{"compound": "In2Cu2PtCoZr2", "space_group": "P-4m2, tetragonal", "method": "r2SCAN meta-GGA", "magnetic moment [μB per atom]": 0.19}
{"compound": "Nb2SiSe2", "space_group": "R-3m, rhombohedral", "method": "r2SCAN+D3(BJ)", "computed electronic band gap [eV]": 0.00}
{"compound": "C16H24Cl2N2O4", "space_group": "P-1, triclinic", "method": "HSE06+D3", "computed smallest valence-to-conduction band gap at the same k-point [eV]": 2.596}
{"compound": "CuAlOSe", "space_group": "P4/nmm", "system": "at 1 GPa", "method": "rev-vdW-DF2", "mean atomic volume [Å³/atom]": 13.6}
{"compound": "Al2CaSb", "space_group": "P4/mmm, tetragonal", "method": "HSE06 hybrid DFT", "mean atomic volume [Å³/atom]": 22.8}
{"compound": "Mo2AgAlO8", "space_group": "P-3m1, trigonal", "method": "r2SCAN meta-GGA", "mean atomic volume [Å³/atom]": 14.1}
{"compound": "SbPS2Se2", "space_group": "P1, triclinic", "method": "DFT (PBEsol)", "remark": "without LO-TO splitting", "top zone-centre optical mode [1/cm]": 532}
{"compound": "Sn6Ru4Y", "space_group": "I-42m, tetragonal", "method": "DFT (PBEsol)", "mean atomic volume [Å³/atom]": 20.7}
{"compound": "L12 Pd3Ti", "system": "-2% biaxial strain in the (111) plane", "method": "r2SCAN meta-GGA", "mean atomic volume [Å³/atom]": 14.4, "observed": "unstrained Pd3Ti (Pm-3m): volume 13.94 Å³/atom (diffraction)"}
{"compound": "Nb11Ti", "space_group": "Cmmm, orthorhombic", "method": "HSE06 hybrid DFT", "ΔE_f [eV per atom]": 0.02}
{"compound": "Mo3Ru7", "space_group": "P-6m2, hexagonal", "method": "SOGGA", "average DOS within approximately ±0.2 eV of the Fermi level [states/eV per atom]": 0.932}
{"compound": "Cu3K2RbSb2", "space_group": "R-3m, rhombohedral", "method": "DD-PBE0+SOC", "computed smallest valence-to-conduction band gap at the same k-point [eV]": 1.898}
{"compound": "Co7Ir", "space_group": "Fm-3m, cubic", "method": "DFT-LDA", "magnetic moment [μB per atom]": 1.35}
{"compound": "Hf8Ni4As3P", "space_group": "Cm", "method": "r2SCAN meta-GGA", "smallest first-neighbour distance of nickel [angstrom]": 2.309, "distance from Ni to its farthest first-shell neighbor [angstrom]": 3.015}
{"compound": "CsCl-type InRh", "space_group": "Pm-3m, cubic", "system": "+1.5% uniaxial strain along [111], other dimensions held", "method": "r2SCAN+rVV10", "average DOS within approximately ±0.2 eV of the Fermi level [states/eV per atom]": 0.589, "mean Fermi velocity ⟨v_F⟩ [10⁵ m/s]": 3.876, "E_strained − E_unstrained [meV per atom]": 3.092, "tension-positive uniaxial stress [GPa]": 3.991}
{"compound": "Sn5Se4", "space_group": "I4/m, tetragonal", "method": "r2SCAN meta-GGA", "D_calc [g/cc]": 5.544, "mean nearest-neighbour (NN) spacing [angstrom]": 2.774, "lattice parameter a [angstrom]": 11.47, "lattice parameter c [angstrom]": 4.138, "mean first-shell distance at the Sn site [angstrom]": 3.334}